Simulation summary

Q: What does r²SCAN give for Ta2V3Ge in P63/mmc, #194?
A: The average volume per atom is 14.9 A^3/atom.

Q: What does r²SCAN+rVV10 give for Sc5Hf6B10C6 in P-3m1, #164?
A: The average volume per atom is 11.1 A^3/atom.

Q: What does r²SCAN give for TiNi6Si in Fm-3m, #225?
A: The average volume per atom is 10.9 A^3/atom.

Task: estimate the r²SCAN result for Sc6CoTe2 in P-62m, #189.
Answer: average volume per atom 21.7 A^3/atom

Q: What does r²SCAN give for A15 W3Si?
A: The average volume per atom is 14.8 A^3/atom.

Task: estimate the r²SCAN result for Na2AlSi3ON5 in P31, #144.
Answer: average volume per atom 10.7 A^3/atom

Task: estimate the r²SCAN result for Ta2Nb10SnC4P7 in P-6m2, #187.
Answer: average volume per atom 14.8 A^3/atom

Task: estimate the r²SCAN result for In3Zr4SnTe4 in P-4m2, #115.
Answer: average volume per atom 24.3 A^3/atom

Q: What does r²SCAN give for YB3 in Amm2, #38?
A: The average volume per atom is 11.0 A^3/atom.

Task: estimate the r²SCAN result for Zr6Re6AlSi5 in P-62m, #189.
Answer: average volume per atom 16.2 A^3/atom

Q: What does r²SCAN give for Zr9Te8 in Imm2, #44?
A: The average volume per atom is 24.4 A^3/atom.

Q: What does r²SCAN give for Ca2SnN in Cmcm, #63?
A: The average volume per atom is 21.7 A^3/atom.

Q: What does GGA-PBEsol give for Ti2Ni8IrPtAl4 in P4/mmm, #123?
A: The average volume per atom is 12.0 A^3/atom.

Q: What does r²SCAN+rVV10 give for TlInCl2 in P4/mmm?
A: The average volume per atom is 27.1 A^3/atom.

Q: What does r²SCAN give for VCo3 in Pm-3m, #221?
A: The average volume per atom is 10.8 A^3/atom.
Experimentally, VCo3 (P6/mmm) has a volume of 11.21 Å³/atom (diffraction).

Task: estimate the r²SCAN+rVV10 result for Sc6GaBi in P4/mmm, #123.
Answer: average volume per atom 22.4 A^3/atom

Task: estimate the r²SCAN result for Sr(BF4)2 (strontium tetrafluoroborate) in P-4n2, #118.
Answer: average volume per atom 15.4 A^3/atom
Experiment gives Sr(BF4)2 (Pbca) a volume of 11.90 Å³/atom (200 K, diffraction).

Task: estimate the r²SCAN result for NbMo2BC in Cmcm, #63.
Answer: average volume per atom 12.0 A^3/atom

Q: What does r²SCAN give for Sc2NbWC3H in R-3m, #166?
A: The average volume per atom is 11.4 A^3/atom.

Q: What does r²SCAN give for Ta5N8F in C2/m, #12?
A: The average volume per atom is 13.2 A^3/atom.

Task: estimate the r²SCAN result for ZrAl2Si in I-4m2.
Answer: average volume per atom 16.4 A^3/atom

Task: estimate the r²SCAN+rVV10 result for WTeO6 in R-3, #148.
Answer: average volume per atom 11.9 A^3/atom

Task: estimate the r²SCAN result for Ta4CO in P-3m1.
Answer: average volume per atom 13.7 A^3/atom

Q: What does r²SCAN give for In3ZrSn3O12 in P1, #1 (no spin)?
A: The average volume per atom is 12.4 A^3/atom.

Task: estimate the r²SCAN result for orthorhombic perovskite strontium plumbate.
Answer: average volume per atom 14.8 A^3/atom
In the lab, it shows a volume of 14.54 Å³/atom (diffraction).

Task: estimate the r²SCAN result for TiV2C in P4/nmm, #129.
Answer: average volume per atom 12.2 A^3/atom

Q: What does r²SCAN give for theta-copper dialuminide?
A: The average volume per atom is 14.4 A^3/atom.
Measurements on it find a volume of 14.96 Å³/atom (diffraction).

Task: estimate the r²SCAN+rVV10 result for Y6CN2 in C2/m, #12.
Answer: average volume per atom 21.6 A^3/atom

Q: What does r²SCAN+U give for Ba2CuO3 in Immm?
A: The average volume per atom is 17.1 A^3/atom.

Q: What does r²SCAN give for ZrTa3Re4 in P4/mmm?
A: The average volume per atom is 16.6 A^3/atom.

Task: estimate the r²SCAN+rVV10 result for Ta6CN2 in Pbcn, #60.
Answer: average volume per atom 13.3 A^3/atom

Task: estimate the r²SCAN result for Zr5Si3O in P63/mcm, #193.
Answer: average volume per atom 16.8 A^3/atom